DFT results

Calculations on orthorhombic ordered K0.5Li0.5AuS (010) (Amm2, No. 38) (11.7 Å film) with HSE06@PBE (remark: doubtful: the cells may differ in a second way, such as a distortion that only some of them made, so their differences needn't come from the stated change) yield a calculated Eg (direct) of 2.712 eV.
With GGA-PBE, we obtain for hexagonal PdBi (P63/mmc, No. 194) a D(E) averaged from about 0.4 eV below to about 0.4 eV above EF of 0.509 states/eV per atom.
With DFT-LDA, we obtain for cubic VMn (110) (Pm-3m, No. 221) (11.9 Å film) (remark: doubtful) a surface energy γ of 3.6 J m⁻².
Calculations on orthorhombic Ga8PN5As2 (Imm2, No. 44) with GGA-PBEsol yield a ΔEf of -0.2 eV/atom.
With GGA-PBE, we obtain for Sr2Hf2Pb2As (Cc) a V/N of 29 Å^3/atom.
Calculations on rhombohedral Li2NbBiO6 (R-3, No. 148) with GGA-PBE yield a lattice parameter a of 5.266 Å, a unit-cell parameter c of 14.46 Å, a crystallographic density Dx of 5.905 g/cm^3, a mean nearest-neighbor separation of 1.988 Å and a separation of the closest pair of atoms of 1.969 Å.
Calculations on monoclinic TeSe5 (C2, No. 5) with rVV10 yield a Voigt–Reuss–Hill shear modulus of 14.29 GPa, a Young's modulus (Voigt–Reuss–Hill average) of 36.31 GPa, a highest Γ-point phonon frequency of the simulation cell of 198.0 cm⁻¹, a mixing energy relative to Te and Se in the P3121 structure of -2.757 meV atom⁻¹, a ν (Hill average) of 0.270 and a polycrystalline longitudinal sound velocity of 2.975 km/s.
Calculations on neutral B in an interstitial position in rock-salt zirconium mononitride (Fm-3m, No. 225) (32-atom cell, N-rich) with GGA-PBEsol (remark: doubtful) yield a defect formation enthalpy ΔHf of 3.9 eV.
With SevenNet-l3i5 (machine-learned potential), we obtain for a neutral N-on-C antisite defect in trigonal Hf2Zr2CN3 (P-3m1, No. 164) (32-atom cell, from the pure elements) a defect formation enthalpy ΔHf of -1.9 eV.
Calculations on Cd4S2TeSe (Pm) with GGA-PBEsol yield a ΔEf of -0.5 eV/atom.
Calculations on β-zirconium nitride chloride with HSE06 hybrid DFT yield a calculated Eg (direct) of 3.206 eV. When it is measured, the smallest direct gap is 3.4 eV (at an unstated temperature, by optical absorption).
With HSE06 hybrid DFT, we obtain for orthorhombic Na2MnCl4 (Pbam, No. 55) a magnetic moment per atom of 0.7 μB/atom.
Calculations on monoclinic BiSb3Se2Te2S2 (Cm, No. 8) with PET-OMAD-S+D3(BJ) (machine-learned potential) yield a V/N of 26 Å^3/atom.
With GGA-PBEsol, we obtain for the (10-10) surface of MoAl5 (P6322) (12.7 Å film) a D(E) averaged from about 0.2 eV below to about 0.2 eV above EF of 0.342 states/eV per atom.
With r2SCAN meta-GGA, we obtain for cinnabar mercuric telluride (10-10) (13.7 Å film) an IP of 5.0 eV. Experimentally, HgTe (F-43m) has an ionisation energy of 5.5 eV (photoelectric threshold).
Calculations on tetragonal YScAl2N4 (I-4m2, No. 119) with DFT-LDA (remark: doubtful: the cell and its end members may not have kept one structure) yield a mixing energy relative to YSc3N4 and YAl3N4 in the I4/mmm structure of 16.77 meV atom⁻¹.
With GGA-PBE, we obtain for tetragonal ordered LiCl0.5Br0.5 (110) (P4/mmm, No. 123) (16.0 Å film) an IP of 6.9 eV.
Calculations on a neutral Se interstitial in TiSSe (P3m1) (27-atom cell, from the pure elements) with DFT-LDA yield a defect formation enthalpy ΔHf of 2.6 eV.
With GGA-PBE, we obtain for the neutral Mo vacancy in tetragonal ZrMoTe8 (P422, No. 89) (40-atom cell) a D(E) averaged from about 0.4 eV below to about 0.4 eV above EF of 0.427 states/eV per atom.
Calculations on matlockite PbFCl with GGA-PBE yield a V/N of 21 Å^3/atom. Measurements on PbFCl (P4/nmm) find a volume of 20.40 Å³/atom (diffraction).
With DFT-LDA, we obtain for Sn-site Bi in trigonal HfSnS2Te2 (P3m1, No. 156) (under -0.5% of biaxial strain in the (0001) plane, 1 in 4) (remark: doubtful: it includes the strain energy of another functional's geometry) a substitutional energy of 0.4 eV.
With r²SCAN+D3(BJ), we obtain for trigonal ordered Sn0.5Ge0.5 (P-3m1, No. 164) a D(E) averaged from about 0.2 eV below to about 0.2 eV above EF of 0.191 states/eV per atom.
Calculations on a free-standing 2D crystal of rhombohedral antimony(III) telluride (R-3m, No. 166) (1 layer) with PBE+D4+SOC (remark: doubtful: it includes the strain energy of another functional's geometry) yield a ΔEf of 0.0 eV/atom.
With WC, we obtain for the (110) surface of TiPdSi (F-43m) (4.1 Å film) an electron affinity χ of 3.9 eV.